{"compound": "wurtzite InAs", "space_group": "P6₃mc, no. 186", "system": "(11-20) surface, 10.7 Å film", "method": "r²SCAN", "electron affinity χ [eV]": 4.11, "observed": "InAs (F-43m): electron affinity 4.9 eV"}